Simulation summary

formula & symmetry & system & functional & remark & result & expt. \\
\hline
GeSb$_{2}$Se$_{2}$Te$_{2}$ & No. 119 & under 1 GPa pressure & r2SCAN & - & relative change in volume ΔV/V$_{0}$ -1.909 % & - \\
Co$_{3}$Cu$_{4}$Ti & No. 156 & - & PBEsol & - & average volume per atom 11.5 Å³/atom & - \\
C$_{3}$Hf$_{3}$N$_{8}$ & No. 44 & - & PBE & doubtful & formation enthalpy -0.07 eV atom⁻¹ & - \\
Mg2SSe & P3m1 & +1% uniaxial strain along [0001] & PBEsol & - & lattice constant a 4.106 Å; length of lattice vector c 6.672 Å; ρ 2.721 g/cc; average nearest-neighbour interatomic distance 2.482 Å; minimum first-shell coordination distance d$_{min}$ of S 2.454 Å; maximum first-shell S–neighbour separation r$_{max}$ 2.478 Å & - \\
W4Se3Te5 & Pm & +1% biaxial strain in the (001) plane & PBE+D3(BJ) & - & electronic density of states near the Fermi level (within about 0.4 eV) 0.277 states/eV per atom; energy difference ΔE with respect to the unstrained lattice 2.630 meV/atom; mean biaxial stress (tension positive) 1.907 GPa & - \\
K$_{2}$MgF$_{2}$Cl$_{2}$ & No. 139 & - & PBE0@PBE & - & theoretical minimum direct band gap 7.556 eV & - \\
PbZnTe$_{2}$ & No. 186 & - & PET-OMat-S (machine-learned potential) & - & average volume per atom 37.9 Å³/atom & - \\
L12 scandium trialuminide & - & - & SevenNet-0 (machine-learned potential) & - & average volume per atom 17.5 Å³/atom & - \\
ordered In$_{0.5}$Ga$_{0.5}$S & - & 2D sheet & PBEsol & doubtful & ionization energy 6.18 eV & - \\
HfNiGeSi & No. 6 & - & PBEsol & - & electronic density of states near the Fermi level (within about 0.2 eV) 0.518 states/eV per atom & - \\
lonsdaleite germanium & - & uniaxial strain ε = +0.8% along [11$\bar{2}$0] & PBEsol & - & length of lattice vector c 6.594 Å; ρ 5.229 g/cc; average nearest-neighbour interatomic distance 2.458 Å; minimum first-shell coordination distance d$_{min}$ of Ge 2.458 Å; maximum first-shell Ge–neighbour separation r$_{max}$ 2.473 Å; average transverse strain -0.163 % & Ge (P63/mmc): a = 3.986, c = 6.577 Å (nanostructure, synchrotron X-ray diffraction); unstrained Ge (diamond cubic, Fd-3m): density = 5.323 g/cm³ (293 K) \\
Li$_{2}$HfWO$_{6}$ & No. 5 & +1.6% axial strain along [001] at fixed cross-section & HSE06@PBE & - & theoretical band gap 5.31 eV & - \\
TiZn$_{2}$ & No. 194 & uniaxial strain ε = -1.5% along [11$\bar{2}$0] & PET-OMat-S (machine-learned potential) & - & average volume per atom 15.1 Å³/atom & unstrained TiZn2 (P63/mmc): volume = 15.19 Å³/atom (diffraction) \\
LaTiO3 & P3m1 & on the lattice of LaYO3 & PBE & - & average nearest-neighbour interatomic distance 2.127 Å; average distance from the Ti site to its 4 nearest neighbors 2.110 Å & - \\
Ba$_{2}$AuAlCl$_{8}$ & No. 99 & - & PBE+D3(BJ) & - & formation enthalpy -1.67 eV atom⁻¹ & - \\
ordered VW$_{0.5}$Mo$_{0.5}$S$_{4}$ & No. 25 & (010) plane strained biaxially by +0.8% & PBE+D3(BJ) & - & average volume per atom 17.1 Å³/atom & - \\